GGA-PBEsol predicts that TiHfO4 (I-4m2) (at 2.5 GPa) has a lowest zone-centre optic mode frequency (negative when imaginary) of -77.94 cm-1, an average high-frequency dielectric constant of 5.407, a directionally averaged long-wavelength refractive index of 2.325 and a linear birefringence (e-ray index minus o-ray index) of -0.146. In experiments on TiHfO4 (orthorhombic, Pbcn), the refractive index is 2.08 (film, at 550 nm, as deposited, XPS Hf:Ti 0.48:0.52).
DFT-LDA gives YLaO3 (P3m1) a calculated lowest direct band-gap energy E_dir of 4.320 eV.
optB86b-vdW gives HgCd2Cl6 (Immm) (remark: doubtful) a reciprocal of the direction-averaged inverse hole effective mass of 1.331 m₀.
GGA-PBEsol gives TaNbC2 (R-3m) a mean atomic volume of 11.0 Å^3/atom.
PET-MAD-S 1.6 (machine-learned potential) predicts that rock-salt NaBr (Fm-3m) (+0.75% biaxial strain in the (111) plane) has a ΔE vs. the undeformed cell of 0.365 meV/atom and an average in-plane stress (σxx + σyy)/2 (tensile > 0) of 0.296 GPa.
GGA-PBE predicts that MoVS5 (I4mm) has a mean atomic volume of 30.5 Å^3/atom.
GGA-PBE gives cubic BaSnO3 (Pm-3m) (-1.5% biaxial strain in the (111) plane) a mean atomic volume of 14.3 Å^3/atom. As measured, unstrained BaSnO3 (Pm-3m) has a volume of 13.87 Å³/atom (diffraction).
r2SCAN meta-GGA gives BaSrHf2O6 (Fm-3m) (remark: doubtful) a reciprocal of the direction-averaged inverse hole effective mass of 1.240 m₀.
GW (G0W0 from PBE) gives rhombohedral TiBaO3 (-1.5% biaxial strain in the (0001) plane) a calculated energy band gap of 4.15 eV. As measured, unstrained TiBaO3 (tetragonal, P4mm) has a band gap of 3.3 eV.
PBE0@PBE gives Mg3Zn4O7 (Cm) (Cm order with 48% unlike pairs) a calculated lowest direct band-gap energy E_dir of 4.129 eV.
rev-vdW-DF2 gives Ge2SbAlS5 (P3m1) a formation energy from the elements of -0.55 eV atom⁻¹.
PBE+D3(BJ) predicts that Hf2P3I3 (Pm) (+2% biaxial strain in the (001) plane) has a maximum distance from P to its first-shell neighbors of 2.218 Å and an ε⊥ (normal to the (001) plane) of -1.519 %.
GGA-PBEsol predicts that La3Pb (Pm-3m) (remark: doubtful) has an avg. Fermi velocity vF of 3.017 10⁵ m/s.
DFT-LDA predicts that rock-salt LiCl (Fm-3m) (at 1.5 GPa) has a reciprocal of the direction-averaged inverse hole effective mass of 1.156 m₀.
GGA-PBEsol predicts that VTl3Se4 (I-43m) has a low-frequency dielectric constant of 23.2.
EAM (force field) predicts that Al2Ni2CoTa (Amm2) has a lowest zone-centre optic mode frequency (negative when imaginary) of -83.41 cm-1.
GGA-PBEsol gives VBiMgO5 (P21/c) (+0.8% biaxial strain in the (001) plane) (remark: doubtful) a reciprocal of the direction-averaged inverse hole effective mass of 2.913 m₀.
GGA-PBE predicts that a nanosheet of ScBiMnTe4 (remark: doubtful) has an E_vac − E_VBM of 5.37 eV.
GGA-PBEsol predicts that WTeO6 (Pmm2) (remark: doubtful) has a D(E) averaged from about 0.2 eV below to about 0.2 eV above EF of 0.087 states/eV per atom.
r2SCAN meta-GGA predicts that Zn3Ge (I4/mmm) has a density of 7.184 g/cc, a mean nearest-neighbour distance of 2.794 Å, a lattice parameter a of 3.951 Å, a cell parameter along the c axis of 7.958 Å and an average of the 12 shortest interatomic distances from the Ge site of 2.801 Å.
vdW-DF predicts that VAsCl (Amm2) (-3% biaxial strain in the (100) plane) has a D(E) averaged from about 0.4 eV below to about 0.4 eV above EF of 0.580 states/eV per atom and an electron spin polarization in an energy window around EF of 6.99 %.
GGA-PBEsol predicts that FeMnIn2O6 (P-6m2) has a formation energy from the elements of -1.56 eV atom⁻¹.
GGA-PBEsol predicts that AlGaIn2O6 (P-6m2) (+2% biaxial strain in the (0001) plane) has a mean atomic volume of 11.7 Å^3/atom.
MACE-MPA-0 (machine-learned potential) predicts that PtIrGe2 (Pmc21) (-2.4% biaxial strain in the (010) plane) has a ΔE vs. the undeformed cell of 15.62 meV/atom and an average in-plane stress (σxx + σyy)/2 (tensile > 0) of -6.594 GPa.